Lattice constant c: theory against experiment

collapsed tetragonal LaFe2As2 (I4/mmm): expt.: 11.732 Å (polycrystal, 295 K, powder X-ray diffraction); 11.714 Å (ThCr2Si2 type) | calculated: GGA-PBEsol 10.68 Å
GdNaS2 (R-3m): expt.: 19.878 Å (X-ray diffraction) | calculated: DFT-LDA 19.32 Å; GGA-PBEsol 19.71 Å
NdMn2Si2 (I4/mmm): expt.: 10.522 Å (ThCr2Si2 type, powder, 293 K, neutron diffraction); 10.542 Å (X-ray diffraction); 10.51 Å (diffraction); 10.478 Å (diffraction) | calculated: GGA-PBEsol 10.45 Å
HfTe2 (P-3m1): expt.: 6.659 Å (CdI2 type); 6.66 Å (hexagonal); 6.658 Å; 6.651 Å (octahedral coordination) | calculated: PBE+D3(BJ) 6.56 Å; GGA-PBEsol 6.613 Å; rev-vdW-DF2 6.681 Å